DFT results

r2SCAN gives the (10-10) surface of 2H-CuAlO2 [P63/mmc] (4.9 Å film) a calculated smallest direct gap of 2.683 eV.
HSE06 gives the (110) surface of monoclinic ZrO2 [P21/c] (10.9 Å film) a calculated smallest direct gap of 5.303 eV. Experimentally, bulk ZrO2 (monoclinic, P21/c) has a smallest direct gap of 5.3 eV (electron energy loss spectroscopy).
HSE12 predicts that the (100) surface plane of Y2MgBaO5 [Immm] (7.5 Å slab) has a calculated smallest direct gap of 3.985 eV.
r2SCAN gives the (11-20) surface plane of Al4N3P [P3m1] (6.5 Å slab) a calculated smallest direct gap of 1.901 eV.
r2SCAN predicts that a (010)-oriented slab of OsTe2 (~13 Å thick, outermost Te replaced by S) has a calculated smallest direct gap of 0.650 eV.
HSE06 predicts that the (100) surface plane of TlAgI2 [I4/mcm] (12.3 Å slab) has a calculated smallest direct gap of 2.337 eV.
MS1 gives the (110) surface plane of HgCd2SSe2 [Cmc2_1] (12.8 Å slab) a calculated smallest direct gap of 1.335 eV.
GW (G0W0 from r2SCAN) predicts that Sn3O4 [Pbam] has a calculated smallest direct gap of 1.834 eV.
HISS+SOC predicts that the (010) surface plane of In2PSb [Cm] (6.6 Å slab) has a calculated smallest direct gap of 1.325 eV.
HSE12s+SOC predicts that the (100) surface plane of GaIn4P4Sb [Imm2] (4.2 Å slab) has a calculated smallest direct gap of 1.115 eV.
HSE06 predicts that chalcopyrite CuBSe2 [I-42d] has a calculated smallest direct gap of 2.381 eV.
HSE12s gives scheelite-type ScLiF4 a calculated smallest direct gap of 9.677 eV.
HISS predicts that the (010) surface plane of BiOsSe [P2_1/c] (12.8 Å slab) has a calculated smallest direct gap of 0.974 eV.
SCAN predicts that the (10-11) surface of RaCa2Sb2 [P-3m1] (11.9 Å film) has a calculated smallest direct gap of 1.734 eV.
HSE06 predicts that the (11-20) surface of InGa4P2Sb3 [R3m] (6.3 Å film) has a calculated smallest direct gap of 0.953 eV.
HSE06 gives the (100) surface of In5AsSb4 [I-4] (10.2 Å film) (remark: doubtful: the cells may differ in a second way, such as a distortion that only some of them made, so their differences needn't come from the stated change) a calculated smallest direct gap of 1.373 eV.
LDA gives a 2D form of ZnB2C8N8 [P-3m1] (layer count 2) a calculated smallest direct gap of 4.736 eV.
HSE06@PBE predicts that a 2D form of GeBiSbTe4 [C2/m] (1 ML) has a calculated smallest direct gap of 1.309 eV. Experimentally, bulk GeBiSbTe4 (trigonal, R-3m) has a band gap of 0.2 eV.
r2SCAN+D3(BJ) predicts that Sn2GeS2Se4 [C2/m] has a calculated smallest direct gap of 0.696 eV.
HSE06 predicts that the (100) surface plane of KHBr2 [I4/mcm] (14.5 Å slab) has a calculated smallest direct gap of 5.572 eV.
MS-B86bl gives a (100)-oriented slab of Al2CaTe4 (ca. 12 Å thick, in the ordered crystal's own setting, outermost Te sites occupied by Se) a calculated smallest direct gap of 2.289 eV.
HSE06 predicts that the (010) surface plane of InMgLiO3 [Imm2] (10.7 Å slab) has a calculated smallest direct gap of 3.778 eV.
r2SCAN gives CaSr2P4 [Fdd2] a calculated smallest direct gap of 1.228 eV.
HISS predicts that a (101)-oriented slab of RbIF (ca. 8 Å thick, in the ordered crystal's own setting, outermost Rb sites occupied by K) has a calculated smallest direct gap of 3.060 eV.